First-principles data

Task: estimate the HISS result for a (100)-oriented orthorhombic Rh3W surface (space group Pmmn) (6.5 Å film).
Answer: workfunction 5.20 eV

Task: estimate the rVV10 result for monoclinic ordered GeS0.25Se0.5Te0.25 (space group Pm).
Answer: lowest zone-center optical phonon frequency (negative if imaginary) 22.39 cm-1

Q: What does WC give for orthorhombic HgBe3Te2S2 (space group Cmm2)?
A: The V/N is 20.7 A^3/atom.

Task: estimate the HSE06+D3 result for a two-dimensional structure of rhombohedral LaH2Cl (space group R-3m) (1 layer).
Answer: CBM depth below vacuum 3.42 eV

Q: What does HSE06 give for a (001)-oriented orthorhombic AlFe surface (space group Imma) (4.1 Å film)?
A: The computed E_gap is 0.00 eV.
Experimentally, bulk AlFe (Pm-3m) has a band gap of 0 eV (metallic, no gap).

Q: What does PBEsol give for orthorhombic Ni4Co2PdPt5 (space group Imm2)?
A: The computed E_gap is 0.00 eV.

Task: estimate the mBEEF result for a sheet of CoSeBr (space group C2/m) (4 layers).
Answer: computed E_gap 1.38 eV

Q: What does MS-PBEl give for a (100)-oriented tetragonal ScYSb surface (space group P4/nmm) (10.7 Å film)?
A: The computed E_gap is 0.00 eV.